Calculated properties

compound	space group	system	method	result	experimental value
N6Sr	#70	compare: mixture	LDA	volume in the local-density approximation 13.79 Å^3/atom; LDA-calculated formation enthalpy ΔH_f at 0 K -0.477 eV per atom	formation enthalpy = 1.7 kcal/mol
Li2PbSn2	#65	compare: mixture	LDA	volume in the local-density approximation 21.33 Å^3/atom; LDA-calculated formation enthalpy ΔH_f at 0 K -0.267 eV per atom	-
InPd2Y	#225	compare: structure	LDA	volume in the local-density approximation 18.15 Å^3/atom; LDA-calculated formation enthalpy ΔH_f at 0 K -0.856 eV per atom	-
NaO6Pb4Rb3	#146	compare: mixture	LDA	volume in the local-density approximation 20.67 Å^3/atom; LDA-calculated formation enthalpy ΔH_f at 0 K -1.406 eV per atom	-
InS2Zr	#160	compare: mixture	LDA	volume in the local-density approximation 20.72 Å^3/atom; LDA-calculated formation enthalpy ΔH_f at 0 K -1.217 eV per atom	-
K2Nb2O12Si3	#198	compare: mixture	LDA	volume in the local-density approximation 13.45 Å^3/atom; LDA-calculated formation enthalpy ΔH_f at 0 K -2.990 eV per atom	-
Ni2Pt2RhY	#65	compare: mixture	LDA	volume in the local-density approximation 15.25 Å^3/atom; LDA-calculated formation enthalpy ΔH_f at 0 K -0.540 eV per atom; largest atomic magnetic moment in the local density approximation 0.00 μ_B	-
AsCV3	#63	compare: mixture	LDA	volume in the local-density approximation 11.44 Å^3/atom; LDA-calculated formation enthalpy ΔH_f at 0 K -0.608 eV per atom	volume = 12.21 Å³/atom (diffraction)